hauerite (manganese disulphide) was studied in PBEsol, where its net spin moment equals 0.34 μ_B/atom.

CsCl-type YRh was studied in r2SCAN+D4, where its net spin moment equals 0.00 μ_B/atom.

Within PBEsol, intermetallic La3Ni [Pnma] is found to have a net spin moment of 0.00 μ_B/atom.

Within r2SCAN-L, Td-tungsten(IV) telluride is found to have a net spin moment of 0.00 μ_B/atom.

Within revPBE, calcium iridate (CaIrO3) [Cmcm] (remark: in its own antiferromagnetic order) is found to have a net spin moment of 0.00 μ_B/atom. As measured, it has a saturation moment per atom of 0.008 μB (polycrystal, 5 K, SQUID magnetometry).

Within PBEsol, lanthanum ruthenium phosphide (LaRu4P12) [Im-3] is found to have a net spin moment of 0.00 μ_B/atom.

Within HSE06+D3, EuIn2As2 [P63/mmc] is found to have a net spin moment of 1.40 μ_B/atom. As measured, EuIn2As2 (P63/mmc) has a saturation moment per atom of 1.38 μB (single crystal, in a saturating field, 2 K, magnetization isotherm).

CdCl2-type iron dichloride was studied in PBE (remark: in its own antiferromagnetic order), where its net spin moment equals 0.00 μ_B/atom. When it is measured, the saturation moment per atom is 1.467 μB (single crystal, in a saturating field, 4.2 K, saturation magnetisation above the metamagnetic transition).

Within LDA, Y-124 (Y-124) is found to have a net spin moment of 0.00 μ_B/atom.

1T-vanadium(IV) selenide [P-3m1] was studied in PBE+D3 (remark: in its own antiferromagnetic order), where its net spin moment equals 0.00 μ_B/atom.

intermetallic Sc2Al [P63/mmc] was studied in MS2, where its net spin moment equals 0.12 μ_B/atom.

HgCr2Se4 [Fd-3m] was studied in OFR2, where its net spin moment equals 0.86 μ_B/atom. Measurements on it find a saturation moment per atom of 0.8 μB (spinel).

Within PBE+D3, chromium(III) oxide chloride (CrOCl) [Pmmn] (remark: in its own antiferromagnetic order) is found to have a net spin moment of 0.00 μ_B/atom.

bcc elemental iron was studied in HSE06, where its net spin moment equals 2.87 μ_B/atom. Measurements on it find a saturation moment per atom of 2.22 μB (magnetization).

A15 trivanadium silicide was studied in BEEF-vdW, where its net spin moment equals 0.00 μ_B/atom.

ytterbium monoarsenide (YbAs) [Fm-3m] was studied in revPBE+D3, where its net spin moment equals 0.00 μ_B/atom.